r2SCAN+rVV10 gives cesium tin fluoride (CsSnF₃) (#160) a volume per atom of 21.8 Å³/atom. When CsSnF3 (P21/c) is measured, the volume is 22.72 Å³/atom (296 K, diffraction).